Calculated properties

Al2CdTiZr3 (space group Pmmm) / DFT (r2SCAN) / site magnetic moment (max.) 0.49 μB / saturation magnetisation μ_0M_s 0.00 T / absolute spin polarisation at the Fermi level 0.0 % / FM stabilisation energy against the most favourable competing order -11.2 meV per magnetic atom
W3CsO9 (space group P6/mmm) / DFT (r2SCAN) / V/N 13.9 Å³/atom
NaIn4Br5 (space group Cmcm) / hybrid DFT (HSE06) / theoretical Eg (direct) 1.47 eV
OsCs2O4Br2 (space group R3m) / hybrid DFT (HSE06) / theoretical band gap 2.07 eV
KCrF3 (space group P3121), share: 10 / HSE06 with 10% exact exchange / band gap calculated using HSE06 with 10% Hartree–Fock exchange 1.34 eV
AuMgCsTe2 (space group Cmme) / DFT (r2SCAN) / theoretical band gap 2.49 eV
Be2CaP2 (space group P-3m1) / DFT (r2SCAN) / theoretical density 2.49 g/cm3 / energy of cohesion 4.15 eV atom⁻¹
TiBr2Cl (space group Cmcm), double counting: following, kelvin: 600 / PBEsol+DMFT at 600 K / magnetic-ion contribution to the states at the poorer edge of the DMFT gap (0 if there is no gap or a wide band sets it) 0.0 %
A15 GaNb3 / DFT (r2SCAN) / V/N 17.2 Å³/atom [experimental value: volume 17.21 Å³/atom (diffraction)]
MnPbCs2Cl6 (space group Fm-3m) / r2SCAN+U / V/N 31.2 Å³/atom
Al2Fe2Ba2H13 (space group P1) / DFT (r2SCAN) / theoretical density 4.03 g/cm3 / signed distance to the hull of all other phases (positive above) 7 meV atom⁻¹ / energy of cohesion 3.00 eV atom⁻¹ / N(EF) 0.12 per eV per atom
Sn7Au5Mg5 (space group R3m) / DFT (r2SCAN) / V/N 23.8 Å³/atom
CoGd6Te2 (space group P-62m) / DFT (r2SCAN) / magnetic moment per atom 5.18 μB/atom
Au2Y (space group P6/mmm) / DFT (r2SCAN) / E_form -0.82 eV atom⁻¹ [experimental value: Au2Y (I4/mmm): formation enthalpy -253.8 kJ/mol (high-temperature direct synthesis calorimetry)]
rubidium chlorate (space group I-43m) / DFT (PBE) / theoretical density 2.73 g/cm3 / signed distance to the hull of all other phases (positive above) 55 meV atom⁻¹ / energy of cohesion 3.05 eV atom⁻¹ [experimental value: RbClO3 (R3m): density 3.184 g/cm³ (293 K)]
Rh9ReV2 (space group R3m) / DFT (r2SCAN) / magnetic moment per atom 0.00 μB/atom